Simulation summary

r2SCAN run on WP (P-6m2), -2% uniaxial strain along [11-20] finished: computed band gap = 0.0 eV [expt.: unstrained WP (Pnma): band gap 0 eV (a metal, no gap)]
HSE06 run on zinc-blende AlN finished: computed band gap = 4.6 eV [expt.: band gap 5.34 eV (zincblende)]
HSE06 run on cristobalite-like GeSe₂ (I4̄2d), -0.8% uniaxial strain along [100] finished: computed band gap = 2.1 eV [expt.: unstrained GeSe2 (amorphous): optical gap 2.2 eV (optical absorption)]
PBE run on HfReS₂Se₂ (P6̄m2), -2.4% biaxial strain in the (0001) plane finished: computed band gap = 0.0 eV